Computed values

Compound  Symmetry  Case  Functional  Volume [Å^3/atom]  lab value
Pt₃B₈S₁₄  P3̄, no. 147  -  r2SCAN+rVV10  16.6  -
CuSiB₆  Cmce, no. 64  -  HSE06  8.9  -
Pt₃Ge₂Te  Pnma, no. 62  -  r2SCAN+rVV10  18.8  -
LiI  P4/nmm, no. 129  -  r2SCAN+D4  31.8  LiI (Fm-3m): volume = 27.00 Å³/atom (diffraction)
Na₂SnSbI  R3m, no. 160  -  HSE06+D3  29.8  -
Sr₃Mn₂O₇  I4/mmm, no. 139  -  r2SCAN  12.0  -
Pt7Al3O6  P3m1  -  r2SCAN  11.9  -
ZrSe₂S  P2₁/m, no. 11  -  vdW-DF-cx  22.0  -
YBiO₄  P2/c, no. 13  -  r2SCAN+rVV10  13.0  -
Ti₃TaN₄  Pm3̄m, no. 221  -  r2SCAN  9.8  -
Rb₃AgAu₃  Cmcm, no. 63  -  r2SCAN  31.7  -
Li2BiSbS4  R-3m  -  r2SCAN+rVV10  20.7  -
LuCu6Ta7O22  C2  -  PBEsol  11.8  -
Ba₂ZrSbO₆  R3, no. 146  -  r2SCAN  15.1  -
TlPF₆  R3̄m, no. 166  -  r2SCAN+rVV10  14.2  TlPF6 (Pa-3): volume = 15.64 Å³/atom (diffraction)
ZnBe3O4  I-42m  -  r2SCAN  7.9  -
SbAs  P2₁3, no. 198  -  r2SCAN  29.4  SbAs (R-3m): volume = 25.35 Å³/atom (diffraction)
CsPrCdS₃  Cmcm, no. 63  -  r2SCAN+rVV10  30.0  -
GaTh₃N₅  P4/ncc, no. 130  -  r2SCANh  14.9  -
NaIrSe₂  P3̄m1, no. 164  -  r2SCAN+rVV10  20.2  -
Li2MnF6  R3  -  r2SCAN+U  10.6  Li2MnF6 (P-3m1): volume = 10.44 Å³/atom (diffraction)
Pt₂TeSe₂  R3̄m, no. 166  -  vdW-DF3-opt2  21.5  -
TiMnFeSi  F-43m  -  r2SCAN  11.5  -
Mo₂O  C2/m, no. 12  -  r2SCAN  12.2  -
SrSc2O4  Pnma  -  SCAN  12.4  -
TiVMnFe₅  P4/mmm, no. 123  -  r2SCAN  12.4  -
Bi2MgTiO6  R3  -  HSEsol  12.2  -
Mg₄Nb₂WO₁₂  R3̄, no. 148  -  r2SCAN  10.6  -
Ge4Te5  R3m  no spin  r2SCAN+rVV10  27.5  -
Cu₃Zn₂Ga  P2/c, no. 13  -  r2SCAN  12.7  -
ScW₂N₄  P3̄m1, no. 164  spin polarization neglected  r2SCAN  11.3  -
PtBe₃Al₂  R3m, no. 160  -  r2SCAN  11.4  -